First-principles data

Calculations on GaGe$_{2}$Bi (space group R3m, no. 160) with r²SCAN yield a compression modulus of 52 GPa. Calculations on CuB2O4 (space group I41/amd) with HSE yield an average altermagnetic splitting ⟨ΔE⟩ from HSE06 of 0.030 eV. Calculations on CaSn$_{3}$ (space group Pm-3m, no. 221) with r²SCAN yield an atomic volume of 26.6 Å³ per atom. Experimentally, it has a volume of 26.49 Å³/atom (diffraction). With r2SCAN+rVV10, we obtain for La$_{2}$FeRhTe$_{6}$ (space group P2$_{1}$/m, no. 11) (remark: the magnetic order is undecided) a lowest energy among non-FM spin configurations, referenced to FM of -3 meV per magnetic atom. With r²SCAN, we obtain for the (010) surface of LiBa3RuNb4O15 (space group Pmc21) a surface energy σ of 0.95 J/m^2. Calculations on Sc2Sn (space group P63/mmc) with the RPA on formation and cohesion (on r2SCAN's orbitals) yield a RPA cohesive energy of 4.26 eV per atom. Calculations on ErNi2ScO5 (space group P2/c, no. 13) with HSE yield a density ρ of 6.78 g/cm3. Calculations on Na$_{4}$Li$_{8}$Sn$_{3}$Te$_{12}$ (space group C2, no. 5) with HSEsol yield a calculated band gap E$_{g}$ of 1.20 eV. With r²SCAN, we obtain for MgSiO$_{3}$ (magnesium metasilicate) (space group C2/c, no. 15) a compression modulus of 107 GPa. Measurements on MgSiO3 (perovskite, Pnma) find a bulk modulus of 264 GPa (298 K, adiabatic, Brillouin scattering). With r²SCAN, we obtain for CoPd$_{6}$PtSi$_{4}$ (space group P-62m, no. 189) (remark: the magnetic order is undecided) a maximum atomic magnetic moment μ$_{max}$ of 1.65 Bohr magnetons, a saturation magnetisation μ_0M_s of 0.03 T, a magnitude of the spin polarization at the Fermi level of 3 % and a lowest energy among non-FM spin configurations, referenced to FM of -7 meV per magnetic atom. With r²SCAN, we obtain for GaTi$_{2}$SiN$_{5}$ (space group P-3m1, no. 164) a density ρ of 3.81 g/cm3, an energy above the convex hull of competing phases of 91 meV/atom, a cohesive energy of 5.81 eV per atom and a DOS(E$_{F}$) of 0.18 per eV per atom. Calculations on the (551) face of RaGeF$_{6}$ (space group F-43m, no. 216) with r²SCAN yield a surface energy σ of 0.29 J/m^2.